{"formula": "Sr6Pt2Au", "sg": "P-31m", "xc": "PET-MAD-S 1.6 (machine-learned potential)", "C44 [GPa]": 13.97, "Poisson's ratio (Voigt–Reuss–Hill average)": 0.301, "polycrystalline longitudinal sound velocity [km/s]": 2.896, "shear sound speed (polycrystalline) [km/s]": 1.545, "Debye temperature from elastic wave velocities [K]": 151.3}
{"formula": "Hf6NO", "sg": "P-3", "case": "(0001) in-plane biaxial strain of +1%", "xc": "PET-MAD-S 1.6 (machine-learned potential)", "mean atomic volume [A^3/atom]": 17}
{"formula": "ZrS2", "sg": "P63mc", "case": "+1% biaxial strain parallel to (0001), zero out-of-plane strain", "xc": "r2SCAN+rVV10", "hole effective mass (harmonic mean over directions) [m_e]": 0.869, "strain energy [meV atom⁻¹]": 2.288, "direction-averaged in-plane stress σip (positive for tension) [GPa]": 1.637}
{"formula": "OsTlCl6", "sg": "R-3m", "xc": "DFT (r2SCAN)", "maximum spin magnetic moment on a single atom [μ_B]": 1.839}
{"formula": "TaW4MoN6", "sg": "P-6m2", "xc": "DFT (r2SCAN)", "formation enthalpy [eV atom⁻¹]": -0.4}
{"formula": "PdIn5", "sg": "P4/mmm", "case": "+1.5% uniaxial strain along [110]", "xc": "DFT (PBEsol)", "electronic density of states near the Fermi level (within about 0.2 eV) [states/eV per atom]": 0.378, "strain energy [meV atom⁻¹]": 0.804, "uniaxial stress (tension positive) [GPa]": 0.683}
{"formula": "Pd3Au2AgIn2", "sg": "R3m", "xc": "SevenNet-0 (machine-learned potential)", "mean atomic volume [A^3/atom]": 18}
{"formula": "Cs2HI", "sg": "P4/mbm", "case": "+1% biaxial strain parallel to (001), zero out-of-plane strain", "xc": "PET-OMAD-S+D3(BJ) (machine-learned potential)", "softest optical mode frequency at q = 0 (negative if unstable) [cm^-1]": -37.56}
{"formula": "CuFeBr2I2", "sg": "P1", "case": "(010) in-plane biaxial strain of +2%", "xc": "PET-OMat-S (machine-learned potential)", "mean atomic volume [A^3/atom]": 37}
{"formula": "YSn2", "sg": "I41/amd", "xc": "r2SCAN+SOC", "mean atomic volume [A^3/atom]": 29}
{"formula": "Lu6TeSSe", "sg": "Cm", "xc": "PET-OMat-S (machine-learned potential)", "incompressibility [GPa]": 50}
{"formula": "Mo3CAs", "sg": "Cmcm", "case": "+0.5% biaxial strain in the (001) plane", "xc": "DFT (r2SCAN)", "electronic density of states near the Fermi level (within about 0.2 eV) [states/eV per atom]": 0.721, "strain energy [meV atom⁻¹]": 0.715, "direction-averaged in-plane stress σip (positive for tension) [GPa]": 1.586}
{"formula": "Gd2C", "sg": "R-3m", "case": "uniaxial strain ∥ [0001]: -2%", "xc": "DFT (PBEsol)", "magnetic moment [μB per atom]": 5.1, "measured": "unstrained Gd2C (anti-CdCl2-type layered rhombohedral, R-3m): saturation moment per atom 5.2 μB (single crystal, 2 K, vibrating sample magnetometry)"}
{"formula": "BaSr2MgSb2O", "sg": "I4mm", "xc": "hybrid DFT (HSE06)", "calculated E_gap [eV]": 1.4}
{"formula": "Mn6Si3Ge", "sg": "R3m", "xc": "PBEsol+DMFT", "largest long-lived d-shell local moment in the paramagnetic state [μ_B]": 1.026, "largest instantaneous d-electron local moment [μ_B]": 2.161, "mass enhancement m*/m": 2.450}
{"formula": "Si2C3", "sg": "Imm2", "case": "pressurized to 1 GPa", "xc": "r2SCAN+rVV10", "largest C–ligand distance in the first coordination shell [Å]": 1.793, "relative volume change [%]": -1.231}